{"formula": "BiSbTeSe2", "sg": "R3m, rhombohedral", "xc": "r2SCAN+rVV10", "atomic volume [Å3/atom]": 30.0}
{"formula": "SnZn7Cu16Si8S32", "sg": "Cm, monoclinic", "xc": "r2SCANh", "atomic volume [Å3/atom]": 18.2}
{"formula": "ZrAgCsTe3", "sg": "P21/m, monoclinic", "xc": "r2SCAN+rVV10", "atomic volume [Å3/atom]": 34.1}
{"formula": "Ga7Te10", "sg": "R32", "xc": "r²SCAN", "atomic volume [Å3/atom]": 32.6, "expt.": "volume = 31.10 Å³/atom (diffraction)"}